Q: What does HSE06+D3 give for PtRuP8F24 in Cmm2 (remark: the magnetic order is undecided)?
A: The magnetization M is 0.06 μ_B/atom.

Q: What does r²SCAN+U give for ZnNi9O10 in P-1?
A: The volumetric mass density is 6.80 g/cm^3 and the formation energy with respect to competing phases is 13 meV atom⁻¹.

Task: estimate the r²SCAN result for the (210) surface of NiTiGe in Pnma, No. 62 (slab: large).
Answer: H adsorption energy (r2SCAN) -0.99 eV

Q: What does HSE06 give for ordered IrTe0.5S1.5 in Pnma, No. 62?
A: The theoretical Eg (direct) is 1.42 eV.

Q: What does r²SCAN give for CeTh3O8 in I-43m?
A: The E_f is -4.07 eV per atom.

Q: What does HSE06 give for Ga2SiO5 in Pnma, No. 62?
A: The theoretical Eg (direct) is 5.53 eV.

Q: What does r²SCAN give for ScLuP2 in P4/mmm, No. 123?
A: The average volume per atom is 19.9 A^3/atom.

Task: estimate the r²SCAN result for MoPbO4 in I41/amd, No. 141.
Answer: average volume per atom 17.1 A^3/atom
When MoPbO4 (I41/a) is measured, the volume is 14.88 Å³/atom (diffraction).